Simulation summary

According to DFT-LDA, CoCuAl₂ in Cmme has a volume of 11.8 A^3/atom.
At the DFT (PBEsol) level, MgYPd₄Sn₂ in C2/m shows a volume of 17.7 A^3/atom.
At the DFT (PBEsol) level, Ba2Sr2SeTe3 in Cmmm shows a volume of 37.5 A^3/atom.
According to rVV10, boron monoselenide in R3m has a volume of 16.7 A^3/atom.
At the DFT (PBEsol) level, Ga₂Mg₅Bi in I4/mmm shows a volume of 21.4 A^3/atom.
At the PET-OMAD-S (machine-learned potential) level, barium nitride hydride in P3̄m1 shows a volume of 22.4 A^3/atom. In experiments on Ba2NH (R-3m), the volume is 23.97 Å³/atom (293 K, diffraction).
At the DFT (r2SCAN) level, AlInV₂O₈ in C2/m shows a volume of 12.1 A^3/atom.
At the PET-OMAD-S (machine-learned potential) level, Pb4GeTe5 in R-3m shows a volume of 31.8 A^3/atom.
At the PET-OMAD-S (machine-learned potential) level, Mg₄TiPt₅ in P4/mmm shows a volume of 15.3 A^3/atom.
According to DFT (PBEsol), KCO₂H in Cmcm has a volume of 13.7 A^3/atom.
According to rev-vdW-DF2, AgSeSTaO₇ in Ama2 has a volume of 13.9 A^3/atom.
According to DFT (r2SCAN), CdZn₂S₂Se in R3m has a volume of 22.4 A^3/atom.
According to hybrid DFT (HSE06), ZrMnIn₃ in P2/m (remark: not the ground state) has a volume of 21.6 A^3/atom.
At the DFT (r2SCAN) level, BaNiGa2 in Cmcm shows a volume of 21.9 A^3/atom.
At the DFT (r2SCAN) level, RbGeVCl₆ in P312 shows a volume of 29.9 A^3/atom.
According to MACE-MPA-0 (machine-learned potential), Y₆AsSb₅ in C2/m has a volume of 29.2 A^3/atom.